* GaCd2AgTe4 (Cm, No. 8): r²SCAN+rVV10 K0 42 GPa
* SnSc2O5 (Cmc21, No. 36): Boltzmann equation in the hybrid HSE06 coherence fraction κC/κL at room temperature (HSE06, BTE) 2.87 %, HSE06 Boltzmann-transport lattice thermal conductivity anisotropy (highest/lowest direction) at room temperature 1.28, lattice thermal conductivity along the least conductive direction at room temperature (BTE, HSE06) 12.14 W/(m K), mean ratio of phonon linewidth to phonon frequency at room temperature from the Boltzmann equation with HSE06 force constants 1.53 %, average lattice thermal conductivity at room temperature (HSE06) 14.3 W/(m K)
* PtZnNa2O4 (P2/m, No. 10): r²SCAN volume per atom 11 Å3/atom
* Au2La5 (C2/c, No. 15): r²SCAN formation enthalpy -0.5 eV per atom
* NiBiTe (Pmn21, No. 31), (110) surface plane, no spin: GGA-PBEsol γ_surf 0.5 J/m2
* YLa3O6 (R-3, No. 148): first-order quasi-harmonic phonons in HSE06 (with r²SCAN's k-mesh correction) HSE06 equilibrium volume at room temperature with phonon contributions 17.54 Å3/atom, proportion of the positive thermal expansion contribution cancelled by negative-Grüneisen phonons at room temperature in HSE06 2 %
* SbTeSe3 (P21/m, No. 11), (11-1) surface plane: r²SCAN+rVV10 (remark: perhaps lowered by a distortion) γ_surf 0.2 J/m2
* Li4BiInO6 (C2): r²SCAN theoretical bandgap energy 2.4 eV
* Sr6Y2Al4O15 (C2): r²SCANh volume per atom 14 Å3/atom
* Ta3Bi7O18 (C2/m, No. 12): r²SCAN K0 85 GPa
* Ca6Cr2N6H (R-3): r²SCAN crystallographic density Dx 3.35 g/cm³, decomposition energy (negative if stable) -15 meV/atom, cohesive energy of the solid 4.46 eV per atom
* ScInTe3 (R3m): HSE theoretical smallest direct band-gap energy Eg,dir 1.41 eV
* SiS (Cmcm, No. 63): r²SCAN formation enthalpy -0.5 eV per atom
* V4MnK2O12 (P21/c, No. 14): r²SCAN+U crystallographic density Dx 2.87 g/cm³, decomposition energy (negative if stable) -8 meV/atom; vs experimental value: density 2.85 g/cm³ (ronneburgite, single crystal, calculated from X-ray cell)
* TaLiTeO6 (R3, No. 146): r²SCAN volume per atom 11 Å3/atom
* ZnCaF4 (I41/a, No. 88): r²SCAN+rVV10 volume per atom 12 Å3/atom; vs experimental value: volume 13.00 Å³/atom (diffraction)
* In2RbAs2 (C2/m, No. 12): r²SCAN 300 K resistivity of 8-nm-wide square nanowires from r2SCAN, corrected for spin-orbit interaction where applicable 42.8 μΩ-cm, Drude relaxation time at room temperature (r2SCAN, with any spin-orbit correction) 5.9 fs, phonon-limited resistivity at 77 K from the Ziman formula (r2SCAN, including any spin-orbit correction) 14.67 μΩ-cm, r²SCAN intraband plasma frequency with spin-orbit coupling correction, if any 3.61 eV, temperature coefficient of the phonon-limited resistivity at room temperature (r2SCAN, with any spin-orbit correction) 0.340 % per K, ratio of worst-direction to best-direction resistivity in r2SCAN, after any SOC correction 66.31
* Bi-I, (0001) surface plane: r²SCAN+rVV10 WF 4.1 eV; vs experimental value: Bi (R-3m): work function 4.22 eV (photoelectric)
* HfSr2O4 (P42/ncm, No. 138): r²SCAN0 formation enthalpy -3.5 eV per atom
* Zn2Cu5Ge (Pm, No. 6): r²SCAN crystallographic density Dx 8.70 g/cm³, decomposition energy (negative if stable) 41 meV/atom, cohesive energy of the solid 3.32 eV per atom, DOS at EF 0.27 per eV per atom
* Hf2Y2O5S2 (I4/mmm, No. 139): r²SCAN net magnetic moment μ 0.0 μB per atom
* Sr3SbN (P63/mmc, No. 194): HSE theoretical bandgap energy 1.5 eV; vs experimental value: Sr3SbN (Pm-3m): optical gap 1.15 eV (at an unstated temperature, by diffuse reflectance, on a powder)
* Sc3BO6 (Cmc21, No. 36): HSE volume per atom 10 Å3/atom
* SmScB2O6 (R-3, No. 148): HSE formation enthalpy -3.2 eV per atom
* MoTbO4Cl (C2/m, No. 12): r²SCAN+rVV10 formation enthalpy -2.8 eV per atom
* Co2O3 (Pbcn, No. 60): r²SCAN theoretical bandgap energy 1.2 eV; vs experimental value: Co2O3 (phase not stated): band gap 1.8 eV (approximate value)
* WLaN3 (R3c, No. 161): r²SCAN+rVV10 net magnetic moment μ 0.0 μB per atom
* orthorhombic MgSiN2 (Pna21, No. 33): phonons at Γ and the response to a field (r²SCAN+rVV10) εs (AMSET input) 8.2, effective polar phonon energy 103 meV
* Li2SiSe3 (Cc, No. 9): HSE theoretical smallest direct band-gap energy Eg,dir 3.59 eV
* cubic Sr2Si: r²SCAN crystallographic density Dx 3.05 g/cm³, decomposition energy (negative if stable) 6 meV/atom, cohesive energy of the solid 3.21 eV per atom
* Sc5P4Se (I4/m, No. 87), (001) surface plane: r²SCAN WF 3.8 eV
* CrPb2O5 (C2/m, No. 12): r²SCAN crystallographic density Dx 6.98 g/cm³, decomposition energy (negative if stable) -30 meV/atom, cohesive energy of the solid 4.59 eV per atom; vs experimental value: density 7.01 g/cm³ (phoenicochroite)